Calculated properties

ordered Hf0.6Zr0.4N (space group R-3m) was studied in PET-OMat-S (machine-learned potential), where its formation energy per atom equals -1.81 eV/atom.

Within DFT-LDA, Ba2SrIrO6 (space group Fm-3m) (remark: not the ground state) is found to have a DOS near EF (about ±0.2 eV) of 0.624 states/eV per atom, a spin polarisation in the vicinity of the Fermi level of 21.01 % and a largest on-site spin moment of 0.890 μ_B.

Experiment gives Bi (R-3m) a volume of 35.38 Å³/atom (diffraction). simple cubic bismuth was studied in GGA-PBEsol, where its V/N equals 33.4 Å3/atom.

Within GGA-PBE, TiMnO4 (space group Cmmm) is found to have a theoretical density of 4.597 g cm⁻³, an average distance from each atom to its closest neighbor of 1.915 Å, a lattice constant a of 6.386 Å, a length of lattice vector c of 2.926 Å and an average Ti-site bond length (6 nearest neighbors) of 1.962 Å.

Ru7Rh2Pt5 (space group P3m1) ((10-10) biaxial strain, ε∥ = +2.4%, ε⊥ = 0) was studied in GGA-PBEsol, where its DOS near EF (about ±0.4 eV) equals 1.243 states/eV per atom, its E_strain equals 32.54 meV atom⁻¹ and its average of the two in-plane principal stresses (tension taken as positive) equals 14.61 GPa.

Within r2SCAN meta-GGA, Ti2NbVN4 (space group Pmmm) (-3% biaxial strain parallel to (001)) is found to have a DOS near EF (about ±0.2 eV) of 0.536 states/eV per atom, an E_strain of 33.20 meV atom⁻¹ and an average of the two in-plane principal stresses (tension taken as positive) of -18.63 GPa.

Within GGA-PBE, an ultrathin sheet of indium(III) chloride (InCl3) (remark: doubtful) is found to have a hole eff. mass (directional harmonic avg.) of 2.374 m_0.

Within optB88-vdW, Pt2SSeTe2 (space group Pm) is found to have a bulk modulus B of 55 GPa.

Within GGA-PBEsol, InGaAlSb3 (space group Imm2) is found to have a theoretical density of 5.216 g cm⁻³, an average distance from each atom to its closest neighbor of 2.687 Å, a lattice constant a of 4.422 Å, a unit-cell parameter b of 4.429 Å, a length of lattice vector c of 18.75 Å and an average Sb-site bond length (4 nearest neighbors) of 2.710 Å.

An ultrathin sheet of ordered Cd0.5Zn0.5F2 (uniaxial ε = +2.4% along the shortest lattice translation) was studied in HSE06@PBE, where its calculated Eg^dir equals 6.345 eV.

Zr2PtNiSn2 (space group R3m) ([1-100] axis strained uniaxially by -3%) was studied in PET-MAD-S 1.6 (machine-learned potential), where its E_strain equals 8.830 meV atom⁻¹ and its uniaxial normal stress (compression negative) equals -4.714 GPa.

Within HSE06@PBE, W2MoO9 (space group P-3m1) (+2% biaxial strain parallel to (0001)) is found to have a calculated Eg^dir of 2.075 eV.